First-principles data

C3 Hf2 N1 Zr2 (space group R-3m), (0001)-plane biaxial strain: +2.4% by PBEsol => density of states within about 0.2 eV of the Fermi level 0.161 states/eV per atom, energy relative to the unstrained cell 22.79 meV/atom, mean in-plane stress, positive in tension 12.19 GPa
ZrGe2 (space group Cmcm) by PBEsol => density of states within about 0.2 eV of the Fermi level 0.251 states/eV per atom
Fe1 Mn1 Pt6 (space group Fm-3m) by PW91 (remark: doubtful) => density of states within about 0.2 eV of the Fermi level 0.903 states/eV per atom
moncheite (PtTe<sub>2</sub>), 3 GPa by LDA => density of states within about 0.2 eV of the Fermi level 0.410 states/eV per atom
B8 Cr1 Fe1 (space group P2/m), (001)-plane biaxial strain: +1.2% by PBE (remark: doubtful: the average over energy may be far from the value at the Fermi level itself, and can even change the other way) => density of states within about 0.2 eV of the Fermi level 0.175 states/eV per atom
Al2CoNi (space group P4/mmm) by PBEsol => density of states within about 0.2 eV of the Fermi level 0.572 states/eV per atom
Se1 Te3 V1 W1 (space group P3m1), (0001)-plane biaxial strain: +1.2% by rev-vdW-DF2 (remark: doubtful) => density of states within about 0.2 eV of the Fermi level 0.247 states/eV per atom, spin polarisation near the Fermi level -22.47 %
Co (space group Im-3m) by revPBE => density of states within about 0.2 eV of the Fermi level 1.489 states/eV per atom, mean Fermi velocity 3.276 10⁵ m/s, spin polarisation near the Fermi level -79.91 %, largest spin moment on one atom 1.846 μB; vs expt.: Co (Im-3m): ordered moment = 1.7 μB (film, for Co)
N1 Sc1 (space group Fm-3m), at the lattice parameters of TiN by r²SCAN => density of states within about 0.2 eV of the Fermi level 0.016 states/eV per atom
Hf1 Si4 Ti1 Zr2 (space group Pmm2), 6 GPa by PBEsol => density of states within about 0.2 eV of the Fermi level 0.414 states/eV per atom
N2 Ti1 W1 (space group R-3m) by r²SCAN => density of states within about 0.2 eV of the Fermi level 0.504 states/eV per atom, mean Fermi velocity 6.006 10⁵ m/s
C1 N1 Nb1 Ta1 (space group Pm) by r²SCAN => density of states within about 0.2 eV of the Fermi level 0.516 states/eV per atom
Mo1 N2 Nb1 (space group Pmm2), (001)-plane biaxial strain: -2.4% by optB88-vdW => density of states within about 0.2 eV of the Fermi level 0.400 states/eV per atom, energy relative to the unstrained cell 30.06 meV/atom, mean in-plane stress, positive in tension -19.19 GPa
Mo1 Se4 Ta1 (space group P-6m2) by r²SCAN => density of states within about 0.2 eV of the Fermi level 0.411 states/eV per atom
D022 NbAl3 (space group I4/mmm) by AM05 => density of states within about 0.2 eV of the Fermi level 0.134 states/eV per atom
rock-salt ScBi (space group Fm-3m) by revTPSS => density of states within about 0.2 eV of the Fermi level 0.190 states/eV per atom, mean Fermi velocity 6.519 10⁵ m/s, shear modulus (Hill average) 33.47 GPa, Young's modulus (Hill average) 85.49 GPa, elastic constant C11 153.1 GPa, elastic constant C12 19.36 GPa
Ta3Zr2NbN3 (space group Cm) by r²SCAN => density of states within about 0.2 eV of the Fermi level 0.302 states/eV per atom
La2 Sc2 Si3 (space group P-6m2), 1.5 GPa by rSCAN => density of states within about 0.2 eV of the Fermi level 1.197 states/eV per atom
C2 Nb1 Si1 (space group P3m1) by TPSS => density of states within about 0.2 eV of the Fermi level 0.238 states/eV per atom
Fe2SeTe (space group P3m1) by revPBE => density of states within about 0.2 eV of the Fermi level 1.207 states/eV per atom, mean Fermi velocity 1.179 10⁵ m/s, largest spin moment on one atom 2.866 μB
Ca1 Cu2 Sb2 Sr1 (space group P-3m1), -2% [0001] uniaxial strain by PBE+D4 (remark: doubtful) => density of states within about 0.2 eV of the Fermi level 0.057 states/eV per atom
zinc-blende NbN (space group F-43m) by r²SCAN => density of states within about 0.2 eV of the Fermi level 0.680 states/eV per atom, mean Fermi velocity 3.816 10⁵ m/s, energy relative to the rocksalt structure 241.6 meV/atom
Al3 Cu1 (space group C2/m), +2.4% strain along [100], no Poisson relaxation by PBEsol => density of states within about 0.2 eV of the Fermi level 0.358 states/eV per atom, energy relative to the unstrained cell 3.389 meV/atom, uniaxial stress, positive in tension 2.833 GPa
F3 Nb1 Rb1 (space group Pm-3m), 16 GPa by rSCAN => density of states within about 0.2 eV of the Fermi level 0.956 states/eV per atom